Computed values

formula	space group	functional	result	observed
MnPtO4	I41md	DFT-r2SCAN	maximum local moment m_max 2.40 μB; μ_0M 0.00 T; magnetic energy difference ΔE = E_other − E_FM (lowest-energy other order) -31 meV per magnetic atom	-
Mn6PtAu2	Fmmm	DFT-r2SCAN	computed band gap 0.00 eV	-
cubic K2LiAlF6	Fm-3m	r²SCAN+rVV10	D_calc 3.21 g cm⁻³; cohesion energy 4.79 eV atom⁻¹	K2LiAlF6 (high-temperature form, P3m1): density = 2.998 g/cm³ (single crystal, X-ray density, X-ray diffraction)
HfPS2	P-3m1	DFT-HSE06	computed band gap 0.49 eV	-
La(CN2)F	Cmcm	r²SCAN+rVV10	D_calc 5.01 g cm⁻³; energy above the convex hull of competing phases -30 meV per atom; cohesion energy 6.43 eV atom⁻¹	-
SbTeI	C2/m	G0W0 from r²SCAN (with r²SCAN's spin-orbit coupling added)	computed smallest direct gap from G0W0 with spin-orbit coupling 1.60 eV; lowest direct bandgap relative to the fundamental bandgap (one-shot GW with spin-orbit interaction) 0.32 eV	-
Cs2Cr3S4	Fmm2	DFT-PBE	D_calc 3.68 g cm⁻³; energy above the convex hull of competing phases 57 meV per atom; cohesion energy 3.70 eV atom⁻¹	-
NaOs2P2	I4/mmm	r²SCAN+rVV10	net magnetization 0.00 μ_B/atom	-
Na2H2S3O10F2	P21212	DFT-r2SCAN	r2SCAN electronic dielectric constant 2.01	-
LaTeCl	P4/nmm	r²SCAN+rVV10	net magnetization 0.00 μ_B/atom	-
V2CrB2P2	P63/mmc	DFT-r2SCAN	enthalpy of formation -0.71 eV atom⁻¹	-
AgInS2	R-3m	DFT-HSE06	computed minimum direct band gap 0.86 eV	AgInS2 (I-42d): band gap = 1.87 eV (300 K)